Hf$_{2}$CSi (P6$_{3}$/mmc) | revTPSS | density of states within about 0.2 eV of the Fermi energy 0.322 states/eV per atom
NbTa$_{2}$V$_{3}$C$_{6}$ (P4mm) | SevenNet-0 (machine-learned potential) | heat of formation -0.51 eV atom⁻¹
NbTaN (P$\bar{3}$m1) | HSE | theoretical bandgap energy 0.00 eV
trigonal Se (P3$_{1}$21) | LDA (remark: doubtful: it relaxed to a cell whose proportions differ from the given one's by over 8%) | mean atomic volume 22.8 Å³/atom [observed: volume = 27.26 Å³/atom (diffraction)]
Zn$_{3}$RbCs$_{2}$H$_{9}$ (R$\bar{3}$m) | GGA-PBEsol | heat of formation -0.08 eV atom⁻¹
AlCuMn (P4/nmm) | WC | density of states within about 0.2 eV of the Fermi energy 0.622 states/eV per atom
MgZn4S3Se2 (R3m) | GGA-PBEsol | mean atomic volume 21.1 Å³/atom
Lu$_{4}$Ca$_{3}$O$_{9}$ (R32) | GGA-PBEsol | frequency of the lowest Γ-point optical mode (negative values denote imaginary frequencies) -86.23 cm^-1 | average high-frequency dielectric constant 4.089 | mean long-wavelength refractive index 2.022 | birefringence (n$_{e}$ − n$_{o}$) 0.030
Cd3Zn2S4Te (R3m) | r²SCAN (remark: without LO-TO splitting) | maximum zone-center phonon frequency (no LO-TO splitting) 327 cm^-1
ZnNiBa$_{2}$ (R3m) | GGA-PBEsol (remark: without LO-TO splitting) | maximum zone-center phonon frequency (no LO-TO splitting) 171 cm^-1
KHS (P2$_{1}$/m), -2.4% (001) biaxial strain | HSE | theoretical bandgap energy 4.50 eV
W$_{4}$S$_{2}$TeSe$_{5}$ (Cm) | optB88-vdW | heat of formation -0.58 eV atom⁻¹
Cd$_{5}$MgSr (I$\bar{4}$m2) | PET-MAD-S 1.6 (machine-learned potential) (remark: without LO-TO splitting) | maximum zone-center phonon frequency (no LO-TO splitting) 264 cm^-1
FeTi$_{3}$Co$_{4}$ (Im$\bar{3}$m) | LDA (remark: doubtful) | mean atomic volume 11.6 Å³/atom
Ba2GaNbO6 (Fm-3m) | mBEEF | heat of formation -2.93 eV atom⁻¹
Ni$_{3}$S (Cmcm), +1.5% (001) biaxial strain | r²SCAN | maximum first-shell bond length around nickel 2.189 angstrom | strain along the (001) plane normal -3.076 %
orthorhombic Bi$_{2}$SiO$_{5}$ (Cmc2$_{1}$), -1% (100) biaxial strain | r²SCAN | strain-induced change in total energy 1.408 meV/atom | average in-plane stress (σ$_{xx}$ + σ$_{yy}$)/2 (tensile > 0) -1.635 GPa
AlInBeS$_{4}$ (I$\bar{4}$) | MACE-MPA-0 (machine-learned potential) | bulk modulus B 52 GPa
InCdPS (R3m), uniaxial strain ε = +2.4% along [0001] | r2SCAN+D3(BJ) | theoretical bandgap energy 1.00 eV
NiRuY$_{4}$ (I422) | HSE | density of states within about 0.4 eV of the Fermi energy 0.881 states/eV per atom | frequency of the highest optical mode at Γ in the computed cell 181.2 cm^-1
LiSbSe$_{2}$ (R$\bar{3}$m) | GGA-PBEsol | bulk modulus B 43 GPa
Al$_{2}$NiRh (Pmma) | HSE (remark: doubtful: it includes the strain energy of another functional's geometry) | total-energy difference E − E_P4/mmm 2.29 meV/atom
Ni3Zn (Pm-3m), on the lattice of Ni3Al | HSE | net magnetic moment μ 0.37 μB per atom
ZnNi$_{3}$Si$_{2}$ (P6/mmm) | HSE | density of states within about 0.2 eV of the Fermi energy 0.351 states/eV per atom